crystal & symmetry & case & method & remark & result & observed \\
\hline
ordered Sn$_{0.25}$Si$_{0.75}$ & C2/m & - & HSE06@PBE & - & calculated band gap 0.70 eV & - \\
MgPb$_{2}$ & P$\bar{6}$m2 & Au substituting for Mg (AuMg), 25% Au & SCAN & doubtful & density of states within about 0.4 eV of the Fermi level 0.427 states/eV per atom & - \\
matlockite-type BaFBr & P4/nmm & Te substituting for Br, 12.5% Te & PBE+D3(BJ) & - & net spin moment of the cell 1 μB; largest spin moment on one atom 0.772 μB & - \\
As$_{2}$GaIn$_{2}$P & I$\bar{4}$m2 & (100) surface plane, 6.3 Å film & PET-OMat-S (machine-learned potential) & - & surface energy 0.54 J/m2 & - \\
Sc3AlN4 & R-3m & (11-20) surface, 7.8 Å film & HSE06 & - & calculated smallest direct gap 1.327 eV & - \\
O$_{5}$Ta$_{2}$ & Cmmm & (010) surface plane, 13.0 Å film & PBEsol & - & ionization energy 5.63 eV & - \\
rock-salt FNa & - & - & PBE & - & volume 12.9 Å³/atom & volume 12.44 Å³/atom (303 K, diffraction) \\
1T-PtSe$_{2}$ & - & As substituting for Se (AsSe), 1 in 18 & LDA & doubtful & density of states within about 0.4 eV of the Fermi level 0.260 states/eV per atom & - \\
Ta2NbGe6 & C222 & - & PBEsol & - & volume 15.8 Å³/atom & - \\
TaSTe & R3m & sheet, 2 layers & LDA & - & cleavage energy 0.28 J/m2 & - \\
O1-NiO2 & P-3m1 & sheet, 3 layers & HSE06 & - & calculated smallest direct gap 2.656 eV & - \\
galena (PbS) & Fm$\bar{3}$m & (110) surface plane, 6.4 Å film & WC & - & work function 4.17 eV & PbS (Fm-3m): work function 4.8 eV \\
hexagonal GaTe & - & free-standing 2D crystal, 2 layers & PBE+D3(BJ) & - & electron affinity 4.06 eV & - \\
Te$_{2}$Zr & P$\bar{3}$m1 & - & PBE+D3(BJ) & - & lattice constant a 3.877 Å; lattice constant c 6.540 Å & a = 3.946, c = 6.624 Å (single crystal, single-crystal X-ray diffraction) \\
Ge$_{2}$Si$_{4}$W$_{3}$ & Fmm2 & (100) surface plane, 9.2 Å film & SevenNet-0 (machine-learned potential) & - & surface energy 1.01 J/m2 & - \\
CdO$_{6}$Sn$_{2}$Zn & R3 & - & PBE & - & hole mass (harmonic mean over directions) 2.736 m_e & - \\
In3AlN4 & P3m1 & (11-20) surface, 5.1 Å film & HSE06@PBE & - & calculated smallest direct gap 1.411 eV & - \\
PbSnTe$_{2}$ & Cmmm & neutral Pb-on-Sn antisite defect (PbSn), under -1% of biaxial strain in the (110) plane ({100} on the underlying cubic axes), 32-atom cell & PBEsol & - & mean outward shift of the defect site's first shell of neighbours 0.037 Å; largest shift of a host atom 0.039 Å & - \\
In3AlO6 & Cm & - & PBE & - & density 6.092 g/cm³; mean distance to the nearest neighbour 2.010 Å; lattice constant a 12.24 Å; lattice constant b 3.253 Å; lattice constant c 6.629 Å; β of the conventional cell 105.0 ° & - \\
Mg3SSe2 & P3m1 & (11-20) surface, 8.3 Å film & rSCAN & - & ionization energy 6.55 eV & - \\
rock-salt SrS & Fm-3m & (001) surface, 14.8 Å film & LDA & - & electron affinity 2.54 eV & - \\
NbO$_{4}$Y & P2/c & - & PBEsol & - & formation energy -3.30 eV/atom & - \\
Ga$_{2}$LiNaS$_{4}$ & I$\bar{4}$ & - & PBEsol & doubtful: the cell and its end members may not have kept one structure & energy of mixing from NaGaS2 and LiGaS2 in the I-42d structure 18.45 meV/atom & - \\
ordered Mg$_{0.5}$Zn$_{0.5}$O & R$\bar{3}$m & neutral Mg-on-Zn antisite defect (MgZn), 64-atom cell, from the pure elements & PBEsol+D3(BJ) & doubtful: it includes the strain energy of another functional's geometry & formation energy -3.05 eV & - \\